We ran PET-MAD-S 1.6 (machine-learned potential) on monoclinic lanthanum yttriate [C2/m] and found that its volume is 15.0 Å³/atom.
We ran PET-OMAD-S (machine-learned potential) on orthorhombic ordered Ba1.5Sr0.5Ca2Bi2S [Amm2] and found that its volume is 34.8 Å³/atom.
When Zr4NiGa [P4/mcc] is calculated with PET-OMat-S (machine-learned potential), the volume is 19.4 Å³/atom.
We ran r2SCAN on TaIr3 [R-3m] and found that its volume is 14.8 Å³/atom. Experiment gives TaIr3 (Pm-3m) a volume of 14.70 Å³/atom (diffraction).